Computed values

DFT (r2SCAN) run on Ru6Cd5P (ruthenium cadmium phosphide) in Immm, orthorhombic, P = 10 GPa finished: magnetic moment = 0.34 μB per atom
HSE03 run on TiVO4 (titanium vanadium oxide) in Pmc21, orthorhombic, -0.75% (001) biaxial strain finished: magnetic moment = 0.17 μB per atom
SCAN+rVV10 run on Cr3Al4 in I4/mmm, -2.4% biaxial strain in the (001) plane finished: magnetic moment = 0.30 μB per atom
optPBE-vdW run on FeNi2Au intermetallic in R-3m, rhombohedral finished: magnetic moment = 1.00 μB per atom
DFT-PBEsol run on Li4CrFe3O8 in P2/m, -1.6% biaxial strain in the (001) plane finished: magnetic moment = 0.37 μB per atom
DFT (r2SCAN) run on Fe2Pt2Ni7 in C2/m finished: magnetic moment = 1.06 μB per atom
mBEEF run on Ru5Al3 intermetallic in Cmmm, orthorhombic finished: magnetic moment = 0.00 μB per atom
DFT (LDA) run on V2W2S7Te in P3m1, trigonal, keeping the Nb2W2S7Te lattice finished: magnetic moment = 0.07 μB per atom
OFR2 run on europium diselenide in P4/nmm, tetragonal finished: magnetic moment = 2.11 μB per atom [lab value: EuSe2 (tetragonal, I4/mcm): saturation moment per atom = 2.333 μB (single crystal, in a saturating field, 2 K, isothermal magnetisation)]
BEEF-vdW run on In3TiSn2O6 (indium titanium tin oxide) in C2/c, monoclinic finished: magnetic moment = 0.06 μB per atom
DFT-PBEsol run on MnCoBi3 in Cmmm, on the lattice of MnRhBi3 (remark: doubtful: it relaxed to a cell whose proportions differ from the given one's by over 8%) finished: magnetic moment = 0.77 μB per atom
hybrid DFT (HSE06) run on Nd2S2Te in I4/mmm finished: magnetic moment = 1.20 μB per atom
DFT-PBEsol run on Fe2NiSn3 intermetallic in Cmmm, orthorhombic finished: magnetic moment = 0.46 μB per atom
DFT (r2SCAN) run on Mn2IrCo2PdGa2 in Pmmm, orthorhombic finished: magnetic moment = 1.19 μB per atom
LDA (VWN)+U run on chromium(III) oxide chloride, 2D slab finished: magnetic moment = 1.00 μB per atom
PBEsol+U run on VCdBr4 in C2/m, spins parallel finished: magnetic moment = 0.50 μB per atom
hybrid DFT (HSE06) run on Cr2Pd2AgAu3 intermetallic in Fmmm, orthorhombic finished: magnetic moment = 1.11 μB per atom
LDA (VWN) run on V3Se2Te4 in P-6m2 finished: magnetic moment = 0.26 μB per atom
DFT (r2SCAN) run on Rh4Ni3 intermetallic in Cm, monoclinic, P = 7.5 GPa finished: magnetic moment = 0.58 μB per atom
DFT-PBEsol run on DyCuNiGe2 (dysprosium copper nickel germanide) in I-4m2, tetragonal, -4.5% uniaxial deformation along [100], cell otherwise fixed finished: magnetic moment = 0.95 μB per atom
hybrid DFT (HSE06) run on CoHgF2 (cobalt mercury fluoride) in R-3m, rhombohedral, FM configuration finished: magnetic moment = 0.72 μB per atom
rVV10 run on MnGa4 intermetallic in Im-3m, cubic, shear strain of +4.5% between the [110] and [001] directions (remark: not the ground state) finished: magnetic moment = 0.13 μB per atom
HSE03 run on C2CuN2Se2 in C2/m, monoclinic, P = 2 GPa (remark: doubtful) finished: magnetic moment = 0.14 μB per atom
DFT-PBEsol run on CoPt3 intermetallic in Pm-3m, cubic, under uniaxial strain of +1.5% in the [110] direction (remark: doubtful) finished: magnetic moment = 0.71 μB per atom [lab value: unstrained Co0.25Pt0.75 (Pm-3m): saturation moment per atom = 0.7 μB]
r2SCAN+rVV10 run on CrPt3Se8 (chromium platinum selenide) in C2/m, monoclinic finished: magnetic moment = 0.23 μB per atom
DFT (LDA) run on FePd3B4 (iron palladium boride) in Pmm2, orthorhombic finished: magnetic moment = 0.08 μB per atom
DFT-PBEsol run on PbFe2Cl6 in P-31m, on the lattice of PbMn2Cl6 finished: magnetic moment = 0.89 μB per atom
DFT-PBEsol run on HfFePd6 intermetallic in P4/mmm, tetragonal, -0.8% (001) biaxial strain finished: magnetic moment = 0.55 μB per atom
HSEsol run on Ni2Pd2Cu intermetallic in Cmcm, orthorhombic finished: magnetic moment = 0.42 μB per atom
DFT (r2SCAN) run on PuIn2 intermetallic in Fd-3m, cubic finished: magnetic moment = 1.99 μB per atom
r2SCANh run on Cd4MnSe4Te in I-4, tetragonal finished: magnetic moment = 0.50 μB per atom
DFT (LDA) run on VTiPtSe6 (vanadium titanium platinum selenide) in P3m1, trigonal finished: magnetic moment = 0.12 μB per atom